hybrid DFT (HSE06) predicts that ordered Ti2HfIr2CoAl0.5Ga1.5 (space group Fmm2, no. 42) (remark: doubtful: it relaxed to a cell whose proportions differ from the given one's by over 8%) has an atomic volume of 14.7 Å³/atom.
rev-vdW-DF2 predicts that stannous oxide (space group Pmn2_1, no. 31) has an atomic volume of 19.1 Å³/atom. When SnO (P4/nmm) is measured, the volume is 17.46 Å³/atom (diffraction).
LDA+U predicts that tantalum substituting for tungsten (Ta_W) in tungsten(VI) oxytetrachloride (space group I4, no. 79) (sublattice concentration 1/5) (remark: doubtful) has a net spin magnetization integrated over the cell of 0.009 μ_B and a largest local magnetic moment (spin contribution) of 0.001 μ_B.
DFT (r2SCAN) predicts that Ti substituting for Mn in Cu2InMnSe4 (space group I-42m) (1 in 4) has a D(E) averaged from about 0.4 eV below to about 0.4 eV above EF of 0.337 states/eV per atom, a degree of spin polarisation around EF of 54.83 %, a net spin magnetization integrated over the cell of 13 μ_B and a largest local magnetic moment (spin contribution) of 4.296 μ_B.
mBEEF gives a PdHfSi(010) slab (space group P2_1/m, no. 11) (7.8 Å slab) a work function of 4.49 eV.
rVV10 predicts that phosphorus substituting for selenium (P_Se) (6-fold site) in Bi3Se4 (space group R-3m, no. 166) (sublattice concentration 1/16) has a D(E) averaged from about 0.4 eV below to about 0.4 eV above EF of 0.363 states/eV per atom.
SCAN+rVV10 gives a Sn2RhCa(001) slab (space group Cmcm, no. 63) (14.9 Å slab) (remark: doubtful: it includes the strain energy of another functional's geometry) a surface energy of 1.12 J/m^2.
hybrid DFT (HSE06) predicts that osmium substituting for iron (Os_Fe) in AlFeCrHf (space group F-43m, no. 216) (sublattice concentration 1/8) (remark: doubtful) has a theoretical maximum gap around the Fermi energy of 1.101 eV, a theoretical occupied-unoccupied gap of 1.101 eV, a net spin magnetization integrated over the cell of 24 μ_B and a largest local magnetic moment (spin contribution) of 3.653 μ_B.
r2SCAN+rVV10 gives a neutral Pt interstitial in ZrPtSe4 (space group C2/m) (36-atom cell, from the pure elements) an energy of formation of 0.80 eV.
optB88-vdW gives the (001) surface of La3Ru2Cu4 (space group C2/m) (8.0 Å film) a surface energy of 1.12 J/m^2.
hybrid DFT (HSE06) gives ordered Mg0.625Zn0.375 (space group P6_3/mcm, no. 193) a D(E) averaged from about 0.4 eV below to about 0.4 eV above EF of 0.308 states/eV per atom.
r2SCAN-L gives Hf2Pd9Sn (space group P4/mmm) a D(E) averaged from about 0.4 eV below to about 0.4 eV above EF of 0.174 states/eV per atom.